Calculated properties

| Crystal | Space group | System | Method | Remark | Result | experiment |
|---|---|---|---|---|---|---|
| cesium lutetium titanium oxide CsLuTi2O6 | Amm2 | - | DFT (PBEsol) | - | average volume per atom 13 Å^3/atom | - |
| Li4AgCuBi2 intermetallic | R3m | - | DFT-LDA | - | DOS within ~0.2 eV of EF 0.057 states/eV per atom | - |
| FeCoNi2 intermetallic | R-3m | -1.5% biaxial strain in the (0001) plane | AM05 | - | average volume per atom 10 Å^3/atom | - |
| Li2Bi2SO3 | Imm2 | - | MACE-MPA-0+D3(BJ) (machine-learned potential) | - | average volume per atom 18 Å^3/atom | - |
| SnHfS2Se2 | P3m1 | - | optB88-vdW | - | E_f -1.0 eV/atom | - |
| In2AsP | P-4m2 | - | vdW-DF | - | calculated VBM–CBM gap 0.0 eV | - |
| Mn2Sb2Te5 | P-3m1 | +4.5% shear strain between [1-100] and [0001] | rev-vdW-DF2 | - | DOS within ~0.2 eV of EF 0.288 states/eV per atom; spin polarization ratio near the Fermi energy 12.81 %; maximum local spin moment 4.121 Bohr magnetons; energy difference ΔE with respect to the unstrained lattice 4.872 meV/atom; τ 1.228 GPa | - |
| WPBr | P-6m2 | - | PBE+D3(BJ) | - | a 3.166 Å; unit-cell edge length c 12.29 Å; mass per unit volume 9.176 g/cc; mean nearest-neighbour (NN) spacing 2.547 Å | - |
| perovskite CdVO3 | Pnma | - | DFT-LDA | doubtful | energy relative to the Cmcm phase -78.67 meV/atom | - |
| Mg7La intermetallic | P4/mmm | +2% biaxial strain in the (001) plane, other dimensions held | PBE+SOC | doubtful: it includes the strain energy of another functional's geometry | energy difference ΔE with respect to the unstrained lattice -0.094 meV/atom | - |
| MgF2 | Pa-3 | at 20 GPa | DFT (PBEsol) | without LO-TO splitting | highest-frequency Γ mode without LO–TO splitting 580 cm-1 | MgF2 (rutile, P42/mnm) at ambient pressure: highest zone-centre phonon = 511.2 cm⁻¹ (single crystal, 300 K, Raman spectroscopy) |
| Hf3TiO8 | P4/mmm | - | DFT (PBE) | - | a 3.550 Å; unit-cell edge length c 10.04 Å; mass per unit volume 9.337 g/cc; mean nearest-neighbour (NN) spacing 2.167 Å | - |
| MgCdF4 | Cmmm | +3% biaxial strain in the (010) plane | DFT (PBE) | - | calculated direct gap Eg,dir 4.130 eV | - |
| CSi3O8 | P3m1 | - | DFT-LDA | - | E_f -2.4 eV/atom | - |
| HfZr3O8 | P-4m2 | - | SCAN | - | calculated direct gap Eg,dir 4.685 eV | - |
| indium aluminum antimonide InAl2Sb3 | P3m1 | +1% uniaxial strain along [0001] | SevenNet-l3i5 (machine-learned potential) | - | lowest Γ-point phonon frequency excluding acoustic modes (imaginary reported as negative) 32.33 cm-1 | - |
| SrCdS2O8 | Amm2 | on the lattice of CaCdS2O8 | DFT (PBEsol) | doubtful | mh* (harmonic average over directions) 3.175 m_e | - |
| PtSiCSn | P3m1 | at 12 GPa | r2SCAN+SOC | - | calculated VBM–CBM gap 0.0 eV | - |
| CdZn4SSe4 | R3m | -0.75% uniaxial strain along [0001] | PET-OMAD-S (machine-learned potential) | - | average volume per atom 23 Å^3/atom | - |
| GaN | P63/mmc | - | DFT-LDA | - | calculated direct gap Eg,dir 1.636 eV | GaN (hexagonal, P63mc): band gap = 3.4 eV |
| Ca4As2Se | P-6m2 | - | MACE-MPA-0 (machine-learned potential) | - | bulk modulus 36 GPa | - |
| BiSb3Se2Te4 | - | sheet | HSE06@PBE | - | electron affinity χ 4.1 eV | - |
| Hf3ZrC2N2 | C2/m | +1.2% biaxial strain in the (001) plane | DFT (PBE) | - | average volume per atom 12 Å^3/atom | - |
| In2SeS | P-6m2 | P-6m2 order with 33% unlike pairs | HSE06@PBE | - | calculated VBM–CBM gap 1.1 eV | - |
| lead titanium oxide PbTiO3 | P4mm | - | r2SCAN+SOC | - | mh* (harmonic average over directions) 0.520 m_e | - |
| TaSi3C2Ge2 | Cm | - | DFT (PBEsol) | - | mass per unit volume 6.459 g/cc; mean nearest-neighbour (NN) spacing 2.059 Å; a 9.901 Å; b lattice parameter 3.001 Å; unit-cell edge length c 7.693 Å; angle between the a and c axes of the conventional cell 102.2 deg | - |
| In3P2As | Cc | +1% uniaxial strain along [001], other dimensions held | DFT (PBEsol) | - | mean nearest-neighbour (NN) spacing 2.565 Å; shortest In nearest-neighbour distance 2.548 Å; maximum distance from In to its first-shell neighbors 2.634 Å | - |
| lanthanum yttrium gallium oxide LaYGa2O6 | R32 | - | DFT (PBEsol) | doubtful | mh* (harmonic average over directions) 1.614 m_e | - |
| niobium ruthenium nickel silicide NbRuNiSi2 | I-4m2 | - | DFT (PBEsol) | - | DOS within ~0.2 eV of EF 0.567 states/eV per atom | - |
| calcium fluoride CaF2 | Fm-3m | - | AM05 | - | electron band mass 0.55 m_e | - |
| GaB3Sb4 | Amm2 | - | DFT (PBEsol) | - | calculated VBM–CBM gap 0.0 eV | - |
| RuBi2 intermetallic | Pnnm | - | DFT (PBEsol) | - | average volume per atom 24 Å^3/atom | - |